Calculated properties

Bi2InN3 in P-3m1 / GGA-PBEsol (remark: without LO-TO splitting) / highest Γ-point phonon frequency 426 cm⁻¹
HfWC₂ in #156 / r²SCAN / electronic density of states near the Fermi level (within about 0.4 eV) 0.296 states/eV per atom
TiC in #225, on the lattice of VC / GGA-PBE / mean NN distance 2.081 Å / mean bond length between the Ti site and its 6 nearest neighbours 2.081 Å
Ba3Al2Sn2 in Immm, +0.8% biaxial strain in the (001) plane / r²SCAN / a 4.649 Å / length of lattice vector b 5.321 Å / unit cell dimension c 20.61 Å / density 4.582 g/cm³ / mean NN distance 3.096 Å / shortest bond length from Al to its first coordination sphere 2.545 Å; vs lab value: Ba3Al2Sn2 (Immm): a = 4.594, b = 5.23, c = 20.634 Å (diffraction, on the paper's own axes)
CsBaClI₂ in #47 / HSE / calculated direct gap Eg,dir 4.538 eV
ZrSi₃C₄ in #156 / GFN1-xTB (tight binding) / hole effective mass (harmonic mean over directions) 1.313 m0
AlSb / LDA / mean atomic volume 28 Å^3/atom; vs lab value: volume = 28.86 Å³/atom (diffraction)
GeSe, sheet, -3% biaxial strain in its plane / RPBE (remark: doubtful: it relaxed to a cell whose proportions differ from the given one's by over 8%) / strain energy per atom 11.26 meV per atom / mean in-plane stress (σxx + σyy)/2 (negative in compression) -1.414 N/m
ordered Si₀.₅Ge₀.₁₂₅Sn₀.₃₇₅ in #35, +0.8% biaxial strain in the (001) plane / rev-vdW-DF2 / electronic density of states near the Fermi level (within about 0.2 eV) 0.031 states/eV per atom
2H-WS₂ in #194, -0.75% uniaxial strain along [11-20] / LAK (remark: doubtful) / me* 0.54 m0
Cd₃TeS₂ in #36 / HSE06@PBE / calculated energy gap 1.8 eV
MoTiSe₄, sheet, on the lattice of HfTiSe4 / AM05 / E_vac − EF 5.2 eV
GeSb₂Se₄ in #119 / PET-OMat-S (machine-learned potential) (remark: without LO-TO splitting) / highest Γ-point phonon frequency 138 cm⁻¹
MnRuCo₂Pb₂ in #164, -0.75% uniaxial strain along [1-100] / r²SCAN / calculated energy gap 0.0 eV
BeCdSeTe in #156 / GGA-PBEsol / calculated direct gap Eg,dir 1.216 eV
Ba₂Mn₃As₂O₂ in #139, on the lattice of Ba2Zn3As2O2 / r²SCAN (remark: doubtful) / electronic density of states near the Fermi level (within about 0.2 eV) 0.490 states/eV per atom
Ba₃W₂O₉ in #167, +1.5% shear strain between [1-100] and [0001] / LDA (remark: doubtful) / me* 2.52 m0
TiRuTe in #216, +4.5% biaxial strain in the (111) plane, other dimensions held / r²SCAN / calculated direct gap Eg,dir 0.895 eV
ScTaO₄ in #4, on the lattice of YTaO4 / LDA / calculated energy gap 3.1 eV
2H-SiC in #186, started as wurtzite / Tersoff (force field) / mean atomic volume 10 Å^3/atom; vs lab value: volume = 10.34 Å³/atom (diffraction)
cubic CsSnBr₃ / LAK / hole effective mass (harmonic mean over directions) 0.090 m0
CuZnSn₂O₆ in #146 / SevenNet-0 (machine-learned potential) / lowest zone-center optical phonon frequency (negative if imaginary) 67.45 cm⁻¹
TaAl₅ in #167 / r²SCAN / electronic density of states near the Fermi level (within about 0.4 eV) 0.250 states/eV per atom
ordered Ge₂.₅Si₀.₅C in #160, +2% biaxial strain in the (0001) plane / GFN1-xTB (tight binding) / electronic density of states near the Fermi level (within about 0.2 eV) 0.091 states/eV per atom / strain energy per atom 7.831 meV per atom / mean in-plane stress (negative in compression) 3.352 GPa